Computed values

| Crystal | Symmetry | Case | Theory | Calculated Eg^dir [eV] | experiment |
|---|---|---|---|---|---|
| cubic BAs | #216 | +2.25% shear strain between [001] and [110] | PBE0@PBE | 4.431 | unstrained BAs (zinc blende, F-43m): smallest direct gap = 4.12 eV (300 K, spectroscopic ellipsometry) |